Q: What does DFT-PBEsol give for Mg3Cd2O5 (R-3m) (remark: without LO-TO splitting)?
A: The highest-frequency Γ mode without LO–TO splitting is 594 cm-1.

Q: What does MACE-MPA-0 (machine-learned potential) give for ZnAg2Sc3 (P4/mmm) (same cell size and shape as Sc3Cu2Zn) (remark: without LO-TO splitting)?
A: The highest-frequency Γ mode without LO–TO splitting is 210 cm-1.

Task: estimate the DFT-r2SCAN result for SiO2 (P21/c) (+1.5% biaxial strain in the (100) plane) (remark: without LO-TO splitting).
Answer: highest-frequency Γ mode without LO–TO splitting 1210 cm-1
As measured, unstrained SiO2 (P42/mnm) has a highest zone-centre phonon of 966.2 cm⁻¹ (Raman).

Q: What does PET-OMAD-S (machine-learned potential) give for NbVC (R3m) (remark: without LO-TO splitting)?
A: The highest-frequency Γ mode without LO–TO splitting is 688 cm-1.

Task: estimate the EAM (force field) result for TaTiMo3 (I4mm) (remark: without LO-TO splitting).
Answer: highest-frequency Γ mode without LO–TO splitting 254 cm-1

Q: What does DFT-PBEsol give for W4Zn3CaO16 (P2) (remark: without LO-TO splitting)?
A: The highest-frequency Γ mode without LO–TO splitting is 887 cm-1.

Q: What does DFT-r2SCAN give for W3MoO12 (Pm) (-0.8% (001) biaxial strain) (remark: without LO-TO splitting)?
A: The highest-frequency Γ mode without LO–TO splitting is 1064 cm-1.

Q: What does MACE-MPA-0 (machine-learned potential) give for GaZrSc2N (P4/mmm) (remark: without LO-TO splitting)?
A: The highest-frequency Γ mode without LO–TO splitting is 423 cm-1.

Task: estimate the DFT-HSE06 result for Na2MgSiSe4 (I-42m) (remark: without LO-TO splitting).
Answer: highest-frequency Γ mode without LO–TO splitting 429 cm-1

Q: What does DFT-PBEsol give for TiHf3C2N2 (Pmm2) (remark: without LO-TO splitting)?
A: The highest-frequency Γ mode without LO–TO splitting is 688 cm-1.

Task: estimate the DFT-PBEsol result for Ruddlesden-Popper TiSr2O4 (I4/mmm) (strained +2.25% in shear between [001] and [110]) (remark: without LO-TO splitting).
Answer: highest-frequency Γ mode without LO–TO splitting 557 cm-1
Measurements on unstrained TiSr2O4 (I4/mmm) find a highest zone-centre phonon of 578 cm⁻¹ (powder, Raman).

Task: estimate the PET-OMat-S (machine-learned potential) result for Mo3VN4 (P-6m2) (remark: without LO-TO splitting).
Answer: highest-frequency Γ mode without LO–TO splitting 635 cm-1

Task: estimate the DFT-r2SCAN result for Zn3MgSe3Te (Amm2) (remark: without LO-TO splitting).
Answer: highest-frequency Γ mode without LO–TO splitting 286 cm-1

Task: estimate the DFT-HSE06 result for SnCa2Sb2 (Immm) (remark: without LO-TO splitting).
Answer: highest-frequency Γ mode without LO–TO splitting 190 cm-1

Q: What does Stillinger-Weber (force field) give for CdZnSeTe (P3m1) (-3% biaxial strain in the (0001) plane) (remark: without LO-TO splitting)?
A: The highest-frequency Γ mode without LO–TO splitting is 318 cm-1.

Task: estimate the MACE-MPA-0 (machine-learned potential) result for SnMgPbS3 (P3m1) (remark: without LO-TO splitting).
Answer: highest-frequency Γ mode without LO–TO splitting 285 cm-1

Task: estimate the PET-OMat-S (machine-learned potential) result for Cu2BaO4 (I4_1/a) (remark: without LO-TO splitting).
Answer: highest-frequency Γ mode without LO–TO splitting 639 cm-1

Q: What does DFT-PBEsol give for AlGa2In2P5 (I-4m2) (same cell size and shape as In2Ga2AlAs5) (remark: without LO-TO splitting)?
A: The highest-frequency Γ mode without LO–TO splitting is 383 cm-1.

Task: estimate the PET-OMAD-S (machine-learned potential) result for InZnZrHf (P4mm) (same cell size and shape as HfTiZnIn) (remark: without LO-TO splitting).
Answer: highest-frequency Γ mode without LO–TO splitting 236 cm-1

Q: What does MACE-MPA-0 (machine-learned potential) give for In2CaBaAsP (C2/m) (same cell size and shape as BaCaAg2AsP) (remark: without LO-TO splitting)?
A: The highest-frequency Γ mode without LO–TO splitting is 290 cm-1.

Q: What does DFT (LDA) give for SnGe2Si3N8 (R-3m) (remark: without LO-TO splitting)?
A: The highest-frequency Γ mode without LO–TO splitting is 880 cm-1.

Q: What does DFT-HSE06 give for Na2K3RbP2 (P3m1) (remark: without LO-TO splitting)?
A: The highest-frequency Γ mode without LO–TO splitting is 183 cm-1.

Task: estimate the PET-OMat-S (machine-learned potential) result for D022 TaNi3 (I4/mmm) (-2.4% biaxial strain in the (001) plane) (remark: without LO-TO splitting).
Answer: highest-frequency Γ mode without LO–TO splitting 264 cm-1

Q: What does DFT-PBEsol give for L12 Pd3Pt (remark: without LO-TO splitting)?
A: The highest-frequency Γ mode without LO–TO splitting is 227 cm-1.